Calculated properties

B82-Zr2Al (21-30) surface (P63/mmc) by r2SCAN+rVV10 → workfunction 3.92 eV
Pd12Cu6Sb (R-3) by r2SCAN → volumetric mass density 10.95 g/cm3, decomposition energy ΔE_d (compound minus competing phases) 32 meV atom⁻¹, cohesive energy of the solid 4.10 eV per atom, DOS at E_F 0.59 per eV per atom
tetragonal Zr4Si3Sb5 (P-4m2) by r2SCAN → mean atomic volume 21.3 Å3/atom
triclinic Hg8Cd7PtTe8Se8 (P1) by r2SCAN+rVV10 → volumetric mass density 7.11 g/cm3, decomposition energy ΔE_d (compound minus competing phases) 107 meV atom⁻¹, cohesive energy of the solid 2.30 eV per atom
monoclinic Ti4CO5 (001) surface (C2/m) by the study of adsorption in HSE06+D4 (starting from r2SCAN's structures) → HSE06-D4 E_ad of H -0.54 eV
Rb16Li8InAl7H48 (C2/m) by r2SCANh → computed SOC-corrected band gap 3.42 eV, volumetric mass density 2.50 g/cm3, decomposition energy ΔE_d (compound minus competing phases) 7 meV atom⁻¹
monoclinic Ti6O2N3 (C2/m) by r2SCAN → magnetic moment 0.00 Bohr magnetons per atom
W31Ga (Fm-3m) by r2SCAN → magnetic moment 0.00 Bohr magnetons per atom
triclinic KLiS2O7 (P-1) by G0W0@r2SCAN, before the exciton → computed G₀W₀ quasiparticle gap (excitonic effects neglected) 9.81 eV
monoclinic Hf2Ta3Si4 (P21/c) by r2SCAN → elongation ratio of the Wulff shape 1, degree of flatness of the equilibrium particle shape 1.116, area fraction of the dominant facet family in the Wulff shape 18 %, average surface energy of the equilibrium crystal shape 2.26 J m⁻², formation energy of a 5 nm nanoparticle -0.516 eV per atom, particle sphericity from the Wulff construction 0.95
orthorhombic Ca2CdSbP (Cmc21) by r2SCAN → compression modulus 47 GPa
YMoO3 (Pnma) by r2SCAN+U → volumetric mass density 6.25 g/cm3, decomposition energy ΔE_d (compound minus competing phases) -11 meV atom⁻¹
orthorhombic MgGa2GeN4 (Pmn21) by r2SCAN+rVV10 → computed energy gap 2.76 eV
α-FeSO4 (Cmcm) by r2SCAN+U → heat of formation -1.64 eV per atom; vs experiment: formation enthalpy -932 kJ/mol (powder, 298.15 K, enthalpy of solution)
tetragonal Mo2Si (I4/mcm), carbon in an interstitial position (C_i) by PBEsol → binding energy E_b of one inserted C atom -1.83 eV, ΔV on adding one C atom 7.7 Å³, total magnetic moment of the cell with one extra C atom relative to the pristine cell 0.00 μB
cubic caesium hafnium iodide (Fm-3m) by r2SCAN → volumetric mass density 4.86 g/cm3, decomposition energy ΔE_d (compound minus competing phases) -69 meV atom⁻¹, cohesive energy of the solid 3.16 eV per atom
wurtzite-derived Zn2PN3 by r2SCAN+rVV10 → volumetric mass density 5.44 g/cm3, decomposition energy ΔE_d (compound minus competing phases) -208 meV atom⁻¹, cohesive energy of the solid 4.14 eV per atom
Sr3As4 (Fdd2) by r2SCAN+rVV10 → heat of formation -1.16 eV per atom
monoclinic Mg5CdO6 (C2/m) by r2SCAN → shear modulus 108 GPa, modulus of elasticity in tension 265 GPa
monoclinic K3Ca2BiO6 (C2/m) by r2SCAN → volumetric mass density 4.42 g/cm3, decomposition energy ΔE_d (compound minus competing phases) -47 meV atom⁻¹, cohesive energy of the solid 4.25 eV per atom
cubic Y16Zn7SnS32 (P-43m) by r2SCANh → heat of formation -1.97 eV per atom
chalcopyrite cadmium tin arsenide by r2SCAN+rVV10 → mean atomic volume 28.0 Å3/atom
pyrochlore bismuth platinate (111) surface by r2SCAN (remark: may be polar) → surface energy per unit area 1.16 J m⁻²
orthorhombic Li4Pd3Ga (Immm) by r2SCAN → compression modulus 66 GPa
trigonal BaCd2Sb2 (P-3m1) by r2SCAN+rVV10 → computed smallest direct gap 0.30 eV, computed SOC-corrected band gap 0.00 eV
SrLaTa2O3N3 (Pc) by HSE06 → computed smallest direct gap 2.09 eV, computed SOC-corrected band gap 2.03 eV
Er3CuAl3Ge2 (P-62m) by r2SCAN → mean atomic volume 19.0 Å3/atom
tetragonal Cu2MgSiTe4 (I-42m) by PBEsol → shear modulus 21 GPa, modulus of elasticity in tension 56 GPa
CoAl15Sb12As4 (R3m) by r2SCAN+rVV10 → shear modulus 27 GPa, modulus of elasticity in tension 71 GPa
Mn2RuSi (F-43m) by r2SCAN → shear modulus 57 GPa, modulus of elasticity in tension 151 GPa
tetragonal Cu2InBSe4 (I-4) by r2SCANh → computed smallest direct gap 1.66 eV, computed SOC-corrected band gap 1.59 eV, volumetric mass density 5.75 g/cm3, decomposition energy ΔE_d (compound minus competing phases) 28 meV atom⁻¹
monoclinic MnAlCl6 (10-1) surface (C2) by r2SCAN+rVV10 → surface energy per unit area 0.23 J m⁻²